How well do first-principles methods describe C12H2F8N2 (P21/c)?

### Volume
| source | value | notes |
|---|---|---|
| r²SCAN+rVV10 | 10.87 Å³/atom | calculated |
| measured | 11.49 Å³/atom | 103 K, diffraction |